Calculated properties

| Formula | Space group | Case | Functional | Remark | Calculated VBM–CBM gap [eV] | expt. |
|---|---|---|---|---|---|---|
| Sc2Rh4ZnAgB | I4mm | - | hybrid DFT (HSE06) | - | 0.00 | - |
| Ca2MgCo2 | C2/m | - | DFT (r2SCAN) | doubtful: it relaxed to a cell whose proportions differ from the given one's by over 8% | 0.00 | - |
| BaCa4Te5 | C2/m | (110) surface, 8.6 Å film | TM | - | 1.80 | - |
| InSbSSe2 | P3m1, trigonal | 2D sheet, 1-layer-thick film | HSEsol | - | 1.26 | - |
| In3Ga2PSb4 | Imm2, orthorhombic | - | WC | - | 0.00 | - |
| Fe2Si | P-62m, hexagonal | - | PBEsol+DMFT | - | 0.00 | - |
| Na3LiPo4Se4S4 | C222, orthorhombic | - | hybrid DFT (HSE06) | - | 0.00 | - |
| Y3Ni | Pnma | (110) surface, 8.3 Å film | TM | - | 0.00 | bulk Y3Ni (Pnma): band gap = 0 eV (metallic, no gap) |
| Sn3Si4C3 | Cm, monoclinic | - | HSE12 | - | 0.00 | - |
| Sc3FeIn3Ge2 | P-62m, hexagonal | - | DFT (r2SCAN) | - | 0.00 | - |
| Mg2CuInS4(100) surface | I-42m, tetragonal | d_slab = 14.0 Å | HSEsol | - | 2.20 | - |
| InAlSe2(010) surface | Cc, monoclinic | d_slab = 4.3 Å | DFT-PBEsol | - | 1.61 | - |
| MnNiN2(110) surface | I-42d, tetragonal | d_slab = 7.5 Å | DFT (r2SCAN) | - | 0.00 | - |
| W2CoPt(100) surface | I4/mmm, tetragonal | d_slab = 9.4 Å | hybrid DFT (HSE06) | - | 0.00 | - |
| Hf4NO | P21/c | (001) surface, 14.0 Å film | mBEEF | - | 0.00 | - |
| SrCu2In5(001) surface | C2/m, monoclinic | d_slab = 4.0 Å | hybrid DFT (HSE06) | - | 0.00 | - |
| TiTa4NbGe3 | R3 | - | hybrid DFT (HSE06) | - | 0.00 | - |
| W2Mo2S2Te5Se | Cm, monoclinic | - | DFT (LDA) | - | 0.73 | - |
| Cs2TeCl4Br2(100) surface | I4/mmm, tetragonal | d_slab = 3.8 Å | hybrid DFT (HSE06) | - | 3.53 | - |
| Ir3Co | P-6m2, hexagonal | - | DFT-PBEsol | - | 0.00 | - |
| EuZnIn | Imm2, orthorhombic | - | hybrid DFT (HSE06) | - | 0.00 | - |
| Sr3AgIn | - | (001) thin film, ~11 Å thick ({110} of the parent tetragonal lattice), outermost In replaced by Ga | HISS | - | 0.00 | - |
| Nb4Ru5Zn | P4/mmm | (110) surface, 6.7 Å film | hybrid DFT (HSE06) | - | 0.00 | - |
| Pd8Al2Sb(100) surface | C2/m, monoclinic | d_slab = 6.6 Å | HSE03 | - | 0.00 | - |